{"formula": "MgZn5SSe5", "sg": "Cm", "case": "neutral Se vacancy (site 2 of 5), 36-atom cell", "xc": "DFT-HSE06", "remark": "doubtful: the k-mesh, or the interpolation on it, may be too coarse", "calculated widest gap near the Fermi level [eV]": 2.611, "calculated gap between filled and empty levels [eV]": 2.611}
{"formula": "rhombohedral Ga2Al5As7", "sg": "R3m", "case": "neutral missing As atom (v_As) (site 2 of 7), calculated in a cell of 42 atoms", "xc": "DFT-PBEsol", "calculated widest gap near the Fermi level [eV]": 0.282, "calculated gap between filled and empty levels [eV]": 0.000}
{"formula": "rhombohedral K3YCl6", "sg": "R-3", "xc": "M06-2X", "calculated widest gap near the Fermi level [eV]": 8.784, "calculated gap between filled and empty levels [eV]": 8.784}
{"formula": "chalcopyrite AgAlS2", "case": "Pt replacing Al (Pt_Al), substituted fraction x = 1/10", "xc": "RS-DDH", "remark": "doubtful", "calculated widest gap near the Fermi level [eV]": 1.386, "experiment": "undoped AgAlS2 (chalcopyrite, I-42d): band gap = 3.13 eV"}
{"formula": "orthorhombic Ga4TeSe3", "sg": "Pmn2_1", "xc": "DFT (LDA)", "calculated widest gap near the Fermi level [eV]": 0.531, "calculated gap between filled and empty levels [eV]": 0.531}
{"formula": "triclinic InGaAl3Sb5", "sg": "P1", "case": "As replacing Sb (As_Sb) (next to 2 Al and 2 In), substituted fraction x = 1/15", "xc": "evGW@r²SCAN", "calculated widest gap near the Fermi level [eV]": 1.480, "calculated gap between filled and empty levels [eV]": 1.480}
{"formula": "monoclinic Mg2MnO3", "sg": "C2/m", "case": "In replacing Mg (In_Mg), substituted fraction x = 1/8", "xc": "DFT (LDA)", "calculated widest gap near the Fermi level [eV]": 0.353, "calculated gap between filled and empty levels [eV]": 0.000}
{"formula": "trigonal InGaAl4P6", "sg": "P3m1", "case": "neutral missing P atom (v_P) (site 4 of 6), calculated in a cell of 48 atoms", "xc": "RS-DDH", "calculated widest gap near the Fermi level [eV]": 0.302, "calculated gap between filled and empty levels [eV]": 0.000}
{"formula": "AgNO3", "sg": "R-3c", "xc": "r²SCAN+D3(BJ)", "calculated widest gap near the Fermi level [eV]": 2.289, "calculated gap between filled and empty levels [eV]": 2.289}
{"formula": "α-Cu3V2O8", "sg": "P-1", "case": "Ag replacing Cu (Ag_Cu) (5-fold site), substituted fraction x = 1/6", "xc": "GW (G0W0@r²SCAN)", "remark": "doubtful", "calculated widest gap near the Fermi level [eV]": 1.378, "experiment": "undoped Cu3V2O8 (P-1): band gap = 2.18 eV (powder, diffuse reflectance)"}
{"formula": "cotunnite HfO2", "case": "Re replacing Hf (Re_Hf), substituted fraction x = 1/8", "xc": "DFT-PBEsol", "remark": "doubtful", "calculated widest gap near the Fermi level [eV]": 1.203, "experiment": "undoped HfO2 (phase not stated): band gap = 5.68 eV"}
{"formula": "tetragonal Si2GeSn", "sg": "P-4m2", "xc": "B3PW91", "calculated widest gap near the Fermi level [eV]": 1.126, "calculated gap between filled and empty levels [eV]": 1.126}
{"formula": "trigonal La2Y3LuO9", "sg": "P3m1", "case": "neutral missing O atom (v_O) (site 5 of 9), calculated in a cell of 45 atoms", "xc": "DFT-HSE06", "calculated widest gap near the Fermi level [eV]": 3.088, "calculated gap between filled and empty levels [eV]": 2.005}
{"formula": "hexagonal Ba4Ta2O9", "sg": "P6_3/m", "case": "Ir replacing Ta (Ir_Ta), substituted fraction x = 1/4", "xc": "optB88-vdW", "calculated widest gap near the Fermi level [eV]": 2.267, "calculated gap between filled and empty levels [eV]": 0.063}
{"formula": "monoclinic InGa3Al2As6", "sg": "C2", "xc": "DFT-PBEsol", "calculated widest gap near the Fermi level [eV]": 0.737, "calculated gap between filled and empty levels [eV]": 0.737}
{"formula": "trigonal BaBPO5", "sg": "P3_121", "xc": "DFT-HSE06", "calculated widest gap near the Fermi level [eV]": 7.570, "calculated gap between filled and empty levels [eV]": 7.570}